Computed values

| formula | symmetry | case | theory | remark | volume [Å³/atom] | lab value |
|---|---|---|---|---|---|---|
| intermetallic YNi2Ga | P63/mmc, no. 194 | ε_biax = -1.5% in the (0001) plane | GGA-PBEsol | - | 16 | - |
| zinc actinium oxide (ZnAc2O4) | I4/mmm, no. 139 | ε_biax = -0.5% in the (001) plane | GGA-PBEsol | - | 15 | - |
| silver silicide (Ag6Si) | R-3m, no. 166 | - | DFT-LDA | - | 16 | - |
| CrCoPt2 | P4/mmm | +4.5% biaxial strain in the (001) plane | HSE | doubtful: the cells may be in different spin or electronic states, so their differences needn't come from the stated change | 15 | unstrained CrCoPt2 (P4/mmm): volume 13.66 Å³/atom (diffraction) |
| HfPt2Se5Te | P3m1, no. 156 | - | r2SCAN+rVV10 | - | 23 | - |
| intermetallic CoPd3Ni4 | P4/mmm, no. 123 | - | EAM (force field) | - | 13 | - |
| WSTe | F-43m, no. 216 | - | HSE | - | 22 | - |
| intermetallic Fe3Co2Al3 | R3m, no. 160 | 6 GPa | GGA-PBEsol | - | 11 | - |